| Compound | Space group | System | Method | Atomic volume [Å3/atom] | experiment |
|---|---|---|---|---|---|
| hexagonal intermetallic Mg3In | P6_3/mmc, #194 | - | DFT (PBEsol) | 22.1 | - |
| Cd2Al2O5 | R3m | - | DFT (PBEsol) | 11.7 | - |
| tetragonal intermetallic CdY2Ag | P4/mmm, #123 | +2.4% (001) biaxial strain | HISS | 26.3 | - |
| CaF2-type CrO2 | - | - | DFT-LDA | 8.2 | CrO2 (P42/mnm): volume 9.50 Å³/atom (diffraction) |
| In2GaN3 | I-4m2 | - | DFT-LDA | 13.8 | - |
| tetragonal Fe2GeSiY | I4mm, #107 | +1.5% (001) biaxial strain | MACE-MPA-0 (machine-learned potential) | 15.7 | - |
| tetragonal yttrium cobalt phosphide YCo2P2 | I4/mmm, #139 | - | HSE12s | 13.7 | - |
| trigonal zirconium tin platinum sulfide Zr2Sn2PtS10 | P-3m1, #164 | at 1 GPa | PET-OMat-S+D3(BJ) (machine-learned potential) | 20.7 | - |
| CuTlTe2 | I-42d | -1.5% biaxial strain in the (001) plane | DFT (PBEsol) | 30.3 | - |
| tetragonal intermetallic TaSn | I4/mmm, #139 | - | hybrid DFT (HSE06) | 22.3 | - |
| hexagonal intermetallic CuTiSn | P6_3mc, #186 | - | hybrid DFT (HSE06) | 16.7 | - |
| LaHfBiO6 | P312 | - | DFT (r2SCAN) | 15.1 | - |